DFT results

When L12 HfRh$_{3}$ is calculated with r2SCAN+rVV10, the compression modulus is 249 GPa.

When TaTiSi$_{2}$ in Cmmm is calculated with DFT-LDA, the compression modulus is 170 GPa.

When Nb$_{4}$ZrN$_{5}$ in R$\bar{3}$m is calculated with PET-OMat-S (machine-learned potential), the compression modulus is 264 GPa.

Measurements on Si (R-3) find a bulk modulus of 108 GPa (Si-XII (r8), pressure derivative fixed at 5, compression). When R8 silicon is calculated with GGA-PBE, the compression modulus is 80 GPa.

We ran GGA-PBEsol on SrCaMn$_{2}$O$_{6}$ in Fm$\bar{3}$m (remark: not the ground state) and found that its compression modulus is 191 GPa.

When Cd$_{3}$Hg$_{3}$SSe$_{5}$ in P3m1 is calculated with GGA-PBE, the compression modulus is 44 GPa.

We ran GGA-PBE on cubic perovskite magnesium metastannate and found that its compression modulus is 153 GPa.

We ran GGA-PBEsol on B2 NiMn in Pm-3m and found that its compression modulus is 177 GPa.

When Ba$_{10}$P$_{5}$ClBr$_{4}$ in R$\bar{3}$m is calculated with PET-OMat-S (machine-learned potential), the compression modulus is 25 GPa.

When GaSc$_{4}$N$_{5}$ in R$\bar{3}$m is calculated with PET-OMat-S (machine-learned potential), the compression modulus is 198 GPa.

We ran SevenNet-l3i5 (machine-learned potential) on Cu$_{2}$CdSiO$_{4}$ in P$\bar{3}$m1 and found that its compression modulus is 130 GPa.

We ran PET-OMat-S (machine-learned potential) on Ti$_{2}$NbTaSi$_{8}$ in Pmm2 and found that its compression modulus is 143 GPa.

In experiments on Fe (Fm-3m), the bulk modulus is 127 GPa (fcc, zero-pressure value from linear pressure fit, synchrotron X-ray diffraction). We ran SevenNet-l3i5 (machine-learned potential) on fcc Fe in Fm-3m (remark: not the ground state) and found that its compression modulus is 123 GPa.

When Cu2HfVO4 in P4/mmm is calculated with PET-OMat-S (machine-learned potential), the compression modulus is 188 GPa.

We ran MACE-MPA-0 (machine-learned potential) on Na6SiSe in P-6m2 and found that its compression modulus is 17 GPa.

We ran MACE-MPA-0 (machine-learned potential) on MnFe$_{5}$Se$_{6}$ in P$\bar{3}$m1 and found that its compression modulus is 60 GPa.

We ran PET-OMat-S (machine-learned potential) on Ti$_{3}$Si$_{3}$N$_{8}$ in R3 and found that its compression modulus is 196 GPa.

Experiment gives Cu (Fm-3m) a bulk modulus of 142 GPa (fcc). When copper (Cu) is calculated with r²SCAN, the compression modulus is 163 GPa.

When HfPtS4 in C2/m is calculated with PET-MAD-S 1.6+D3(BJ) (machine-learned potential), the compression modulus is 40 GPa.

As measured, Cs2SnBr6 (Fm-3m) has a bulk modulus of 11 GPa (powder, synchrotron X-ray diffraction to 20 GPa). When vacancy-ordered double perovskite cesium tin(IV) bromide in Fm$\bar{3}$m is calculated with GGA-PBEsol, the compression modulus is 11 GPa.

When Ba$_{2}$SnNbO$_{6}$ in P4/mmm is calculated with SevenNet-l3i5 (machine-learned potential), the compression modulus is 133 GPa.

When MnFe$_{3}$ in C2/m is calculated with PET-OMat-S (machine-learned potential), the compression modulus is 72 GPa.

As measured, AlAs (F-43m) has a bulk modulus of 77.2 GPa. We ran RPBE+D3 on wurtzite aluminum arsenide and found that its compression modulus is 71 GPa.

We ran GGA-PBEsol on Cd6S2Se3Te in P3m1 and found that its compression modulus is 52 GPa.

We ran PET-OMat-S (machine-learned potential) on AuNiS$_{2}$ in R$\bar{3}$m and found that its compression modulus is 86 GPa.

When CdHgZnTe$_{3}$ in Imm2 is calculated with Stillinger-Weber (force field), the compression modulus is 46 GPa.

We ran r²SCAN on MnFe in Pm$\bar{3}$m and found that its compression modulus is 127 GPa.

As measured, BiSbSe2Te (alloy, R-3m) has a bulk modulus of 46.5 GPa (high-pressure X-ray diffraction). When BiSbSe$_{2}$Te in R3m is calculated with DFT-LDA, the compression modulus is 47 GPa.

We ran r²SCAN on TaAl in Cmmm and found that its compression modulus is 168 GPa.

Experimentally, CdS (P63mc) has a bulk modulus of 62.7 GPa (greenockite, single crystal, 298 K, adiabatic). We ran GGA-PBEsol on wurtzite cadmium sulphide and found that its compression modulus is 62 GPa.

Experiment gives InP (F-43m) a bulk modulus of 71.1 GPa. When indium(III) phosphide (InP) in P$\bar{6}$m2 is calculated with GGA-PBE, the compression modulus is 63 GPa.

We ran SevenNet-0 (machine-learned potential) on TiTaW$_{2}$ in P4/mmm and found that its compression modulus is 210 GPa.